Computed values

* Hf5CrN6 (space group No. 10), neutral V_Hf (site 1 of 3), 24-atom supercell, referenced to the pure elements: PBEsol (remark: doubtful) E_form 2.67 eV
* low-pressure magnesium boronitride: r²SCAN length of lattice vector a 3.535 Å, lattice parameter c 16.00 Å [lab value: a = 3.545, c = 16.035 Å (diffraction)]
* chalcopyrite AgAlS2 (space group I-42d): r²SCAN computed band gap 2.50 eV [lab value: band gap 3.13 eV (single crystal, room-temperature gap)]
* NiCuSn2 (space group No. 51), Zn_Ni, 1 of 8 replaced: r²SCAN+rVV10 ΔE_sub 0.73 eV
* Sc2S3 (space group Fddd), (010) surface, 5.1 Å film: HSE06 electron affinity 3.61 eV
* TiMo3STe7 (space group No. 6), neutral V_Te (site 7 of 7), 24 atoms per supercell: rVV10 DOS near E_F (about ±0.4 eV) 0.586 states/eV per atom
* ilmenite-type CuVO3 (space group No. 148): AM05 electron band mass 1.67 mₑ
* Ti8Ta4Co3Ni (space group No. 139): PBEsol formation energy -0.20 eV/atom
* La3LuO6 (space group No. 148), N_O (site 1 of 2), 1 of 24 replaced: r²SCAN+rVV10 net spin magnetization integrated over the cell 1 μB, largest on-site spin moment 0.748 μB
* Sc5MnCu4 (space group P4/mmm), (101) surface, 12.5 Å film: r²SCAN (remark: doubtful) surface energy γ 1.61 J m⁻²
* magnesium hafnate (space group No. 148), (10-11)-oriented surface, 8.7-Å-thick slab: LDA (remark: doubtful: it includes the strain energy of another functional's geometry) surface energy γ 1.75 J m⁻²
* TiCoGe2 (space group No. 129): HSE06 computed band gap 0.00 eV